Simulation summary

Experiment gives CO2 (Pa-3) a volume of 14.82 Å³/atom (150 K, diffraction). At the LDA level, α-cristobalite-like CO2 (P41212) shows a volume of 7.3 A^3/atom.

According to GGA-PBE, monoclinic MgCo₅O₆ (Cm) has a volume of 11.9 A^3/atom.

At the PET-OMat-S (machine-learned potential) level, tetragonal NiInSi (I4mm) shows a volume of 16.4 A^3/atom.

According to SCAN, orthorhombic ordered Ba₀.₅Sr₀.₅TiO₃ (Pmm2) (+0.8% [001] uniaxial strain) has a volume of 12.5 A^3/atom.

At the GGA-PBEsol level, orthorhombic SrPdGa₃ (Cmcm) shows a volume of 19.9 A^3/atom.

At the rigid-ion Morse (force field) level, orthorhombic Ba₂SrTi₃O₉ (Pmm2) (remark: doubtful) shows a volume of 12.6 A^3/atom.

According to SevenNet-l3i5 (machine-learned potential), GaBi3Al4O12 (R3) has a volume of 10.9 A^3/atom.

At the PBE+D3(BJ) level, rhombohedral ScBiSe₂Te (R3m) shows a volume of 27.4 A^3/atom.